Computed values

With r²SCAN, we obtain for the (110) tetragonal NiPtMnFe3 surface (P4mm, tetragonal) (d_slab = 5.4 Å) (remark: doubtful: it includes the strain energy of another functional's geometry) a surface energy per unit area of 1.9 J/m^2. With GGA-PBEsol, we obtain for a neutral vacancy on the Sc sublattice in trigonal Al2ScN3 (P3m1, trigonal) (24-atom simulation cell) an average outward displacement of the defect's nearest neighbors of 0.158 Å and a greatest distance moved by any host atom of 0.226 Å. With r²SCAN, we obtain for the (100) surface of YRh2Si2 (I4/mmm) (8.0 Å film) (remark: doubtful) a density of electronic states g(E) within roughly 0.2 eV on either side of the Fermi level of 0.543 states/eV per atom. With GGA-PBEsol, we obtain for SrHfO3 (Pnma) a calculated largest energy gap near the Fermi level of 4.160 eV and a calculated gap between the highest occupied and lowest unoccupied levels of 4.160 eV. Experiment gives SrHfO3 (Pnma) a band gap of 6.1 eV (film, spectroscopic ellipsometry). With GGA-PBEsol, we obtain for Cd2Zn3O5 (I-4m2) an a of 3.333 Å and a lattice parameter c of 24.05 Å. With DFT-LDA, we obtain for the (010) orthorhombic Mo2Ti surface (Fmmm, orthorhombic) (d_slab = 9.1 Å) a density of electronic states g(E) within roughly 0.2 eV on either side of the Fermi level of 1.106 states/eV per atom. Calculations on monoclinic Al6As2PSb3 (Cm, monoclinic) with GGA-PBEsol yield an average distance between As and its 4 nearest neighbours of 2.516 Å and an average distance between P and its 4 nearest neighbours of 2.433 Å. Calculations on tetragonal GaTlTe2 (I4/mcm, tetragonal) with r²SCAN yield an average volume per atom of 32 Å³ per atom. In experiments on it, the volume is 30.48 Å³/atom (diffraction). With r²SCAN, we obtain for a neutral Si vacancy (site 1 of 3) in HfSiC2 (P3m1) (36-atom cell) a M_tot per cell of 2 μ_B and a maximum local spin moment of 0.389 μ_B. With AM05, we obtain for rhombohedral ZnCdLi2P2 (R3m, rhombohedral) (biaxially strained by +2% in the (0001) plane ({111} in cubic notation)) a calculated largest energy gap near the Fermi level of 0.948 eV and a calculated gap between the highest occupied and lowest unoccupied levels of 0.948 eV. Calculations on the (110) surface of InBi (F-43m) (11.8 Å film) with GGA-PBEsol yield a mean distance to the closest neighbouring atom of 2.891 Å, a film thickness measured between the outermost atomic centers of 10.06 Å and a shortest nearest-neighbor distance of 2.872 Å. With r²SCAN, we obtain for the (110) orthorhombic CoFe3B2 surface (Fmm2, orthorhombic) (d_slab = 5.3 Å) a magnetization M of 1.4 μB/atom.